How well do first-principles methods describe HCl (Cmc21)?

Volume
- calculated, r2SCAN+rVV10: 18 Å³/atom
- calculated, r2SCAN+D4: 18.81 Å³/atom
- calculated, PET-MAD-S 1.6+D3(BJ) (machine-learned potential): 18.33 Å³/atom
- calculated, r2SCAN: 19.8 Å³/atom
- calculated, rev-vdW-DF2: 18.76 Å³/atom
- measured: 19.77 Å³/atom (diffraction)

Density
- calculated, r2SCAN: 1.53 g/cm³
- calculated, rev-vdW-DF2: 1.61 g/cm³
- calculated, r2SCAN+rVV10: 1.68 g/cm³
- calculated, r2SCAN+D4: 1.61 g/cm³
- measured: 1.56 g/cm³ (solid, corrected to 0 K)
- measured: 1.507 g/cm³ (rhombic, 81 K)